## Ir3Co4Pt (P4mm), (110) surface plane, 7.5 Å thick
HSE06 results
net magnetic moment: 1.48 μB per atom

## Fe2NiGa (I4/mmm)
PBEsol results
net magnetic moment: 1.12 μB per atom
measured: Fe2NiGa (inverse Heusler, Hg2CuTi type, F-43m): saturation moment per atom 1.222 μB (SQUID magnetometry)

## Fe3PtNi2 (Cmmm), (100) surface plane, 3.6 Å thick
PBEsol results
net magnetic moment: 1.79 μB per atom

## VFePtPd (I-4m2), (100) surface, 3.8 Å film
PBEsol results
remark: doubtful
net magnetic moment: 0.32 μB per atom